DFT results

Formula, Symmetry, Case, experiment, Functional, Calculated band gap [eV]
ScAsS2, P1, -, -, HISS, 2.32
Al3As4Ga, "P-43m, #215", -, "Ga0.25Al0.75As (alloy, F-43m): band gap 2.0 eV (300 K, indirect, Schottky barrier photoresponse)", DFT (r2SCAN), 1.51
GeSi3, "Pmmn, #59", biaxially strained by -1.5% in the (001) plane, -, MN12-SX, 0.85
GaS, "R-3m, #166", -, "GaS (3-layer polytype, R-3m): band gap 2.55 eV (film, room-temperature photoluminescence)", r2SCAN0, 3.43
S6SnTiZr, "Cm, #8", biaxially strained by +0.8% in the (001) plane, -, DD-RSH-CAM, 1.46
InP, Cmc21, -, InP (phase not stated): band gap 1.34 eV (ion-implanted), DFT (LDA), 0.66
InSe, C2/m, -, InSe (phase not stated): band gap 1.3 eV (300 K), vdW-DF2, 0.16
NbS5V, "P21/m, #11", -, -, HSE06+D3(BJ), 0.64
Al2Nb, "Pmmn, #59", -, -, HISS, 0.00
AlB5N6, "P3m1, #156", "(0001) plane strained biaxially by +2.25%, remaining dimensions unchanged", -, hybrid DFT (HSE06), 5.25
Al5P2Sb3, "I-4m2, #119", -, -, DFT (LDA), 0.66
AlCoNbNi, "F-43m, #216", at 3 GPa, -, hybrid DFT (HSE06), 0.00
CuGe2MnSc, "I-4m2, #119", using the YCuMnGe2 cell parameters, -, PBEsol+DMFT, 0.00
F6GeLiRb, "P312, #149", +1.2% shear deformation between [0001] and [1-100], -, DD-RSH-CAM, 13.97
Si2SSe3, C2, -, -, PBEsol0, 4.02
CaAgBi, P63mc, -, -, DFT (LDA), 0.00
LaMgSn, "I4/mmm, #139", -, -, hybrid DFT (HSE06), 0.00
CdO4Sn3, "Amm2, #38", using the Sn3ZnO4 cell parameters, -, rVV10, 0.00
AlNbRu2, "Fm-3m, #225", "ε_[111] = +1.5%, uniaxial", -, optB88-vdW, 0.00
CaGe2PtZn, "I-4m2, #119", -, -, HSE12s+SOC, 0.00
AgO2Sr, "C2/m, #12", "ε_[001] = -1.2%, uniaxial", -, DFT (LDA), 0.64
BaLi2P2, "I4/mmm, #139", -, -, hybrid DFT (HSE06), 0.79
Ba2P, Fm-3m, -, -, r2SCAN+D3(BJ), 0.00
CGe3Ta, "Pm-3m, #221", -, -, hybrid DFT (HSE06), 0.00